Computed values

Compound & Symmetry & System & experimental value & Method & Remark & Result \\
\hline
Bi₇As₃ & Cm, #8 & -3% biaxial strain in the (010) plane & - & PBE & - & atomic volume 31.3 Å³/atom \\
alpha-quartz SiO2 & P3121 & -1.5% biaxial strain in the (0001) plane & unstrained SiO2 (P3221): highest zone-centre phonon = 1157 cm⁻¹ (1.5 K, infrared reflectivity fit) & PET-OMat-S (machine-learned potential) & without LO-TO splitting & highest phonon wavenumber at q = 0 (without LO–TO splitting) 1134 cm-1 \\
ThCr2Si2-type LaPd₂As₂ & - & on the lattice of SrPd2As2 & - & WC & - & D(E) averaged from about 0.2 eV below to about 0.2 eV above EF 0.341 states/eV per atom \\
TiAl5 & P-3m1 & - & - & PBEsol & - & D(E) averaged from about 0.4 eV below to about 0.4 eV above EF 0.536 states/eV per atom \\
Al₃InSb₂As₂ & Pmm2, #25 & - & - & PBEsol & - & electron band mass 0.07 m₀ \\
Heusler TiRu2Al & Fm-3m & - & - & PBEsol & - & elastic tensor component C44 102.0 GPa; Voigt-Reuss-Hill Poisson ratio ν_VRH 0.308; longitudinal sound velocity vl (polycrystalline) 6.566 km/s; transverse wave speed cT in a polycrystalline solid 3.457 km/s; θD^el 481.3 K \\
Fe₃Ni₄Pt & I4/mmm, #139 & - & - & LDA & - & density 11.26 g/cm^3; average nearest-neighbor distance 2.458 Å; a-axis length 3.523 Å; c 14.19 Å; avg. NN distance at the Ni site (13 neighbors) 2.567 Å \\
Ir2RhCoAl4 & P4/mmm & - & - & r2SCAN & - & D(E) averaged from about 0.2 eV below to about 0.2 eV above EF 0.180 states/eV per atom; spin polarization near the Fermi level 34.35 %; maximum atom-resolved spin moment 0.941 Bohr magnetons \\
ReMoO₆ & P4/mmm, #123 & -2% biaxial strain in the (001) plane & - & PBEsol & - & a-axis length 3.700 Å; c 7.588 Å; density 6.043 g/cm^3; average nearest-neighbor distance 1.855 Å; smallest first-neighbour distance of molybdenum 1.850 Å; maximum distance from Mo to its first-shell neighbors 1.924 Å \\
alpha-MnSO₄ & - & +0.8% uniaxial strain along [010] & unstrained MnSO4 (Cmcm): volume = 12.09 Å³/atom (diffraction) & PBE & - & atomic volume 12.6 Å³/atom \\
Pb₂CGe & P3m1, #156 & - & - & MACE-MPA-0 (machine-learned potential) & - & compression modulus 50 GPa \\
ordered In₀.₁₂₅Ga₀.₈₇₅As & P3m1, #156 & - & - & PET-MAD-S 1.6+D3(BJ) (machine-learned potential) & - & E_form -0.41 eV/atom \\
La₃GdO₆ & P3m1, #156 & - & - & MACE-MPA-0 (machine-learned potential) & - & GH 25.87 GPa; Young's modulus (Voigt–Reuss–Hill average) 72.09 GPa; elastic tensor component C11 187.5 GPa; elastic tensor component C12 120.5 GPa; elastic tensor component C13 75.53 GPa; elastic tensor component C33 133.7 GPa \\
Sn₃ZnO₄ & Pmm2, #25 & -2.25% biaxial strain in the (001) plane, other dimensions held & - & r2SCAN+rVV10 & - & calculated smallest direct gap 1.681 eV \\
HfWO₅ & Pmma, #51 & at 10 GPa & - & PBEsol & - & lowest zone-centre optic mode frequency (negative when imaginary) -134.8 cm-1 \\
In₂Ge₂O₇ & Fd3̄m, #227 & at 2 GPa & - & PBEsol & - & electron band mass 0.19 m₀ \\
Pt₃Se₂Te₄ & C2/m, #12 & C2/m order with 39% unlike pairs & - & optB88-vdW & - & D(E) averaged from about 0.2 eV below to about 0.2 eV above EF 0.342 states/eV per atom \\
TaCd₃ & Pm3̄m, #221 & -0.5% biaxial strain in the (001) plane & - & PET-OMat-S (machine-learned potential) & - & energy relative to the unstrained structure 0.380 meV atom⁻¹; mean in-plane normal stress in the tension-positive convention -0.638 GPa \\
Cd3HgS3Se & P3m1 & - & - & PBE & - & GH 15.81 GPa; Young's modulus (Voigt–Reuss–Hill average) 42.93 GPa; elastic tensor component C11 72.96 GPa; elastic tensor component C12 42.09 GPa; elastic tensor component C13 35.42 GPa; elastic tensor component C33 81.75 GPa \\
ordered Sc₀.₅Ga₀.₅N & R3̄m, #166 & - & - & PBE & - & density 5.562 g/cm^3; average nearest-neighbor distance 2.188 Å \\
Ti₄NbN₅ & Immm, #71 & - & - & PBEsol & - & a-axis length 2.993 Å; lattice parameter b 4.248 Å; c 15.04 Å; density 6.155 g/cm^3; average nearest-neighbor distance 2.104 Å \\
ordered Al₀.₇₅In₀.₂₅As & P4̄3m, #215 & - & - & MACE-MPA-0+D3(BJ) (machine-learned potential) & - & atomic volume 24.0 Å³/atom \\
Y2InGaO6 & R3 & at 4 GPa & - & PET-OMAD-S (machine-learned potential) & - & atomic volume 12.4 Å³/atom \\
cubic LaFeO₃ & Pm3̄m, #221 & at 2.5 GPa & LaFeO3 (orthorhombic perovskite, Pnma) at ambient pressure: ordered moment = 4.6 μB (for Fe) & PBEsol+U & doubtful & maximum atom-resolved spin moment 4.356 Bohr magnetons \\
Hf₅N₅O₂ & C2/m, #12 & - & - & r2SCAN & - & D(E) averaged from about 0.4 eV below to about 0.4 eV above EF 0.101 states/eV per atom \\
RuFeTe₂Se₂ & P2/m, #10 & +1.5% biaxial strain in the (100) plane, other dimensions held & - & PET-OMat-S (machine-learned potential) & - & lowest zone-centre optic mode frequency (negative when imaginary) 111.6 cm-1 \\
Tl3Mg & P63/mmc & +1.5% uniaxial strain along [11-20] & - & PET-OMAD-S (machine-learned potential) & - & energy relative to the unstrained structure 0.321 meV atom⁻¹; tension-positive uniaxial stress 0.241 GPa \\
PtGe & P2₁3, #198 & - & - & TPSS & - & D(E) averaged from about 0.2 eV below to about 0.2 eV above EF 0.301 states/eV per atom \\
ordered PbS₀.₆Se₀.₄ & R3̄m, #166 & +4.5% biaxial strain in the (0001) plane & - & PBEsol & - & a-axis length 4.416 Å; c 49.04 Å; density 7.759 g/cm^3; average nearest-neighbor distance 3.021 Å; smallest first-neighbour distance of selenium 3.072 Å; maximum distance from Se to its first-shell neighbors 3.075 Å \\
InS & - & sheet, +1.6% uniaxial strain in its plane, at right angles to a shortest lattice vector, other dimensions held & - & PET-OMAD-S+D3(BJ) (machine-learned potential) & - & energy relative to the unstrained structure 1.457 meV atom⁻¹; in-plane uniaxial stress (+ tensile, − compressive) 0.911 N/m \\
RuSe2 & P-3m1 & - & - & PBE+D3(BJ) & - & compression modulus 69 GPa \\
anatase-type SnO2 & I41/amd & - & SnO2 (rutile, P42/mnm): electronic permittivity = 4 (directional average); SnO2 (tetragonal, P42/mnm): refractive index = 1.997 (293 K) & PBEsol & - & lowest zone-centre optic mode frequency (negative when imaginary) 145.9 cm-1; average high-frequency dielectric constant 4.188; long-wavelength refractive index n∞ averaged over polarisation directions 2.047 \\